DFT results

* ordered Li3P0.5As0.5 in P-6m2, hexagonal, (10-10) in-plane biaxial strain of +1.5%: GW (G0W0 from PBE) computed min. direct gap 2.614 eV
* cubic K2SiF6 in Fm-3m, cubic: HSEsol computed min. direct gap 9.746 eV; vs measured: optical gap 9.6 eV (powder, 7.3 K, exciton peak in synchrotron VUV luminescence excitation spectrum)